crystal; symmetry; case; functional; remark; result; experiment
tetragonal Zn3P2; -; -; PBEsol; -; volume 17.9 Å3/atom; volume 18.59 Å³/atom (diffraction)
Mn2Co2N; Cmmm; -; r2SCAN; doubtful: it includes the strain energy of another functional's geometry; E_f -0.21 eV per atom; -
cubic K2TeCl6; -; under 2 GPa pressure; LDA; -; volume 24.5 Å3/atom; K2TeCl6 (Fm-3m) at ambient pressure: volume 28.96 Å³/atom (diffraction)
ordered Hg0.5Zn0.5Se; P-3m1; -; PET-OMat-S (machine-learned potential); doubtful: it includes the strain energy of another functional's geometry; E_f -0.30 eV per atom; -
Mo1 O9 W2; Cmmm; ε_biax = +3% in the (100) plane; MACE-MPA-0 (machine-learned potential); -; "strain energy per atom 34.37 meV atom⁻¹; average in-plane normal stress (+ tensile, − compressive) 11.08 GPa"; -
B2 CoFe; Pm-3m; +3% uniaxial strain along [111], other dimensions held; r2SCAN; -; "D(E) averaged from about 0.2 eV below to about 0.2 eV above EF 0.358 states/eV per atom; mean Fermi velocity ⟨vF⟩ 6.247 10⁵ m/s; spin polarization around the Fermi energy -28.39 %; largest single-site spin moment (m_max) 3.028 Bohr magnetons"; unstrained CoFe (Pm-3m): ordered moment 2.9 μB (for Fe, ordered alloy, neutron diffraction and magnetometer)
tetragonal TlInTe2; I4/mcm; -; LDA; -; volume 30.3 Å3/atom; volume 32.38 Å³/atom (diffraction)
C4 Hf1 Si3; P3m1; -; PBE; doubtful; electron effective mass m* 0.83 m_e; -
anatase (TiO2); -; +1% strain applied along the [001] axis; revPBE; -; lowest zone-centre optic mode frequency (negative when imaginary) 91.54 1/cm; -
InSe; -; sheet; LDA; without LO-TO splitting; highest phonon wavenumber at q = 0 (without LO–TO splitting) 232 1/cm; -
ordered Hg0.5Zn0.5S0.75Se0.25; Pm; -; PBE; -; bulk elastic modulus 54 GPa; -
Ag1 O6 Sc1 Zr2; I-42m; -; PBEsol; -; electron effective mass m* 0.42 m_e; -
RbZn2BO3Br2; R32; -; r2SCAN; -; electron effective mass m* 0.44 m_e; -
ordered W0.5Mo0.5Se0.5S0.5Te; P3m1; +1.6% strain applied along the [11-20] axis; LDA; -; orientationally averaged effective hole mass (harmonic average) 1.041 m_e; -
Cr1 Hf2 N5 Ti2; I4mm; -; PBEsol; -; E_f -1.66 eV per atom; -
S4 Se3 Zn7; R3m; ε_biax = +0.8% in the (0001) plane; MACE-MPA-0 (machine-learned potential); -; volume 21.9 Å3/atom; -